Computed values

When Mn₂Ga₅ (space group P4/mbm) (biaxially strained by -4.5% in the (001) plane) is calculated with r2SCAN, the magnetization M is 0.70 μB/atom. Experiment gives unstrained Mn2Ga5 (P4/mbm) a saturation moment per atom of 0.3871 μB (magnetisation measurement). When Cd₂Pb₃S₃Se₂ (space group Imm2) is calculated with PET-OMat-S (machine-learned potential), the enthalpy of formation is -0.51 eV atom⁻¹. When SrCu₄P₃ (space group P4/mmm) is calculated with r2SCAN, the density of states within about 0.2 eV of the Fermi energy is 0.280 states/eV per atom. When Cs₂NaTa₃O₉ (space group P3̄m1) is calculated with HSE06, the computed direct band gap is 3.294 eV. When Hf2NiSi2 (space group C2/m) (+2.4% biaxial strain in the (001) plane, other dimensions held) is calculated with HSE06, the density of states within about 0.2 eV of the Fermi energy is 0.367 states/eV per atom, the ΔE vs. the undeformed cell is 20.62 meV per atom and the direction-averaged in-plane stress σip (positive for tension) is 8.453 GPa. We ran BEEF-vdW on HfZrVTe₆ (space group Cm) and found that its density of states within about 0.2 eV of the Fermi energy is 0.573 states/eV per atom, its spin polarization near the Fermi level is 62.73 % and its maximum local spin moment is 1.666 μ_B. We ran MACE-MPA-0 (machine-learned potential) on Hf₄N₂O₅ (space group I4cm) and found that its incompressibility is 215 GPa. When BaMgPH (space group P4/nmm) is calculated with PBEsol, the hole effective mass (harmonic mean over directions) is 0.534 mₑ, the Hill-averaged shear modulus GH is 28.14 GPa, the polycrystalline Young's modulus (Hill) is 69.09 GPa, the elastic stiffness c11 is 101.4 GPa and the elastic stiffness c12 is 14.68 GPa. When HgSbAs (space group C2/m) is calculated with HSE06+D3(BJ) (remark: doubtful: it includes the strain energy of another functional's geometry), the enthalpy of formation is 0.15 eV atom⁻¹. We ran r2SCAN on Y₂Co₅As₂ (space group P4/mmm) (remark: doubtful) and found that its volume is 15.4 Å³ per atom. We ran LDA on CsNa₂Cl₃ (space group P3̄m1) and found that its electron band mass is 0.41 mₑ. We ran SCAN0 on SrRuTeO6 (space group P312) and found that its magnetization M is 0.22 μB/atom.